Compound  Space group  System  Method  Remark  Average volume per atom [Å^3/atom]  observed
Sn3P2  Pn-3m  -  r2SCAN  -  28.2  -
Sc3InN4  C2/m  under 3 GPa pressure  PBE  -  11.7  -
Bi2FeAlO6  R3  +2% biaxial strain in the (0001) plane  PET-OMat-S (machine-learned potential)  not the ground state  12.5  -
cubic spinel ZnIn2O4  -  [110] axis strained uniaxially by -1%  PET-OMAD-S (machine-learned potential)  -  12.7  -
PbTaO3  Pm-3m  under 20 GPa pressure  PET-OMat-S (machine-learned potential)  -  12.5  -
Na3VO4  I-42m  -  r2SCAN  -  14.7  -
Pb2SSe  P4/mmm  -1.2% biaxial strain in the (110) plane  PBEsol+SOC  -  26.3  -
PbGe  F-43m  -  AM05  -  32.6  -
Fe2SbTe  P-6m2  -  PET-OMat-S (machine-learned potential)  -  18.1  -
BiSe  P21/c  -  PBE+D3(BJ)  -  29.6  BiSe (Fm-3m): volume 26.87 Å³/atom (diffraction)
CaMgGe  F-43m  -  r2SCAN  -  25.7  -
NaZn13  Fm-3c  -  PBEsol  -  15.6  volume 16.55 Å³/atom (diffraction)